* NiIr (R-3m, #166): SevenNet-l3i5 (machine-learned potential) V/N 12.9 A^3/atom
* LaLuAl2O6 (I-42m, #121): DFT-PBE V/N 10.6 A^3/atom
* Lu2CoRu5B4 (Cmmm, #65), biaxial ε∥ = +2%, (010) plane: rSCAN V/N 12.8 A^3/atom
* Pb2AlNbO6 (P4/mmm): DFT-PBE V/N 12.5 A^3/atom
* Ga2AlInO6 (Cm, #8): DFT-r2SCAN V/N 11.1 A^3/atom
* Ga3NSb2 (I-4m2, #119): MACE-MPA-0 (machine-learned potential) (remark: doubtful: it relaxed to a cell whose proportions differ from the given one's by over 8%) V/N 22.2 A^3/atom
* Ti3Pt (Pm-3n, #223): PET-OMat-S (machine-learned potential) V/N 16.0 A^3/atom [experimental value: volume = 15.91 Å³/atom (diffraction)]
* MgCdCo4O6 (P3m1, #156): CHGNet 0.3.0 (machine-learned potential) V/N 13.0 A^3/atom